DFT results

Task: estimate the MACE-MPA-0 (machine-learned potential) result for Ca₂AlIn₃O₈ [Pm].
Answer: Debye temperature ΘD from the average sound velocity 365.4 K

Task: estimate the DFT-PBEsol result for Ca4Cu4SbAs3 [I4mm] (at 10 GPa).
Answer: lowest Γ-point phonon frequency excluding acoustic modes (imaginary reported as negative) 77.40 cm⁻¹

Q: What does PBEsol+SOC give for L21 MnRu₂Sb?
A: The net spin moment is 1.01 μB per atom.

Q: What does DFT-PBEsol give for SrAu₂Sn [R-3m]?
A: The lowest Γ-point phonon frequency excluding acoustic modes (imaginary reported as negative) is 50.18 cm⁻¹, the phonon-limited basal-plane resistivity at room temperature is 21.63 μΩ cm, the 300 K lattice-scattering resistivity along c is 148.0 μΩ cm, the dimensionless electron–phonon coupling λel-ph is 0.965 and the electron mean free path at room temperature is 5.308 nm.

Task: estimate the r²SCAN+D3(BJ) result for BaLuCuSe₃ [Cmcm].
Answer: formation energy from the elements -1.81 eV per atom

Q: What does DFT (r2SCAN) give for SrZn [Cmcm] (in the SrAl lattice)?
A: The average distance from each atom to its closest neighbor is 2.970 angstrom and the mean distance d_avg of the 2 nearest atoms from the Zn site is 2.572 angstrom.

In experiments on unstrained PbTe (Fm-3m), the volume is 33.90 Å³/atom (diffraction).
Q: What does MS2 give for PbTe [P63/mmc] (+1.6% uniaxial strain along [11-20])?
A: The cell volume per atom is 34.1 Å3/atom.

Task: estimate the BEEF-vdW result for Y₂ScInN₄ [P4/mmm].
Answer: cell volume per atom 13.7 Å3/atom

Experimentally, ScVO4 (I41/a) has a highest zone-centre phonon of 826.1 cm⁻¹ (powder, Raman).
Task: estimate the DFT (r2SCAN) result for scheelite-type ScVO₄ [I4₁/a] (remark: without LO-TO splitting).
Answer: highest-frequency Γ mode without LO–TO splitting 838 cm⁻¹

Q: What does DFT-PBEsol give for Ni₂AuCu [Cmmm]?
A: The net spin moment is 0.13 μB per atom.

Q: What does DFT (r2SCAN) give for MgBe2ZnSe2S2 [P2]?
A: The directionally averaged hole effective mass (harmonic mean) is 0.508 m₀, the frequency of the highest optical mode at Γ in the computed cell is 533.3 cm⁻¹ and the enthalpy of mixing ΔH_mix from the P-42m end members MgBe₂ZnSe₄ and MgBe₂ZnS₄ is 10.52 meV atom⁻¹.

Q: What does DFT (LDA) give for In₃GaAl₂P₆ [Pmm2]?
A: The formation energy from the elements is -0.36 eV per atom.

Q: What does DFT (r2SCAN) give for AlRhPdZn [F-43m]?
A: The lowest Γ-point phonon frequency excluding acoustic modes (imaginary reported as negative) is 167.5 cm⁻¹.

Q: What does optB88-vdW give for NaCl-type GaTe (+0.75% (001) biaxial strain)?
A: The DOS near EF (about ±0.2 eV) is 0.451 states/eV per atom, the Fermi-surface average of vF is 10.20 10⁵ m/s, the total energy per atom referenced to zero strain is 0.562 meV atom⁻¹ and the average in-plane normal stress (+ tensile, − compressive) is 0.621 GPa.

Q: What does DFT-PBEsol give for MgZnCd₂Te₄ [Amm2]?
A: The formation energy from the elements is -0.49 eV per atom.

Task: estimate the DFT (r2SCAN) result for Cr3SnGe2 [P6/mmm] (remark: without LO-TO splitting).
Answer: highest-frequency Γ mode without LO–TO splitting 369 cm⁻¹